First-principles data

NiSbTe5Zr3 in P-1 by DFT (r2SCAN) => atomic volume 30 A^3/atom
Na2S2Zn in I-42d by r²SCAN, on the structure from r²SCAN+rVV10 => electronic contribution to the dielectric constant (r2SCAN) 4.28
Co2CsIn9 in P6/mmm by DFT (r2SCAN) => modulus of rigidity 35.5 GPa, Young modulus 88 GPa
B2Nb in I41/amd by DFT-PBE => formation energy -0.7 eV atom⁻¹ [lab value: B2Nb (P6/mmm): formation enthalpy -180 kJ/mol (give or take 0.016, one of five measurements, from −0.60 to −0.85 eV, at 298 K)]
Br2Cl4Pd3 in C2/m by r²SCAN+rVV10 => density 4.72 g/cm3, decomposition energy ΔEd (compound minus competing phases) 40 meV atom⁻¹, cohesive energy 2.96 eV atom⁻¹
Li3PS4 in P63mc by DFT (r2SCAN) => compression modulus 32 GPa
KO4SrTa in P1 by hybrid DFT (HSE06) => atomic volume 18 A^3/atom
BFe in I41/amd by DFT-PBE => total magnetic moment per atom 0.7 μB per atom [lab value: BFe (Pnma): saturation moment per atom 0.549 μB (powder, magnetometry)]
Co2KS3 in Cmcm by DFT (r2SCAN) => density 3.17 g/cm3, decomposition energy ΔEd (compound minus competing phases) 62 meV atom⁻¹, cohesive energy 3.89 eV atom⁻¹, density of states at the Fermi level 0.19 per eV per atom
K3Rh5Te10 in Cm by DFT (r2SCAN) => total magnetic moment per atom 0.0 μB per atom
Ga2Te3 in Imm2 by r²SCAN+rVV10 => atomic volume 31 A^3/atom
BaCd2(AsO4)2 in R-3 by DFT (r2SCAN) => density 5.82 g/cm3, decomposition energy ΔEd (compound minus competing phases) 6 meV atom⁻¹, cohesive energy 4.30 eV atom⁻¹
AsCoO4 in P3121 by hybrid DFT (HSE06) => largest atom-resolved magnetic moment 2.98 μ_B, μ0M 0.17 T, energetic preference for ferromagnetism over the lowest-lying alternative ordering -3 meV per magnetic atom
Ac3Li3P4 in R-3m by r²SCAN+rVV10 => total magnetic moment per atom 0.0 μB per atom
AuLaO3 in Ama2 by hybrid DFT (HSE06) => calculated direct band gap 3.49 eV
FeRhO3 in P63/mmc by r²SCAN+U => total magnetic moment per atom 0.0 μB per atom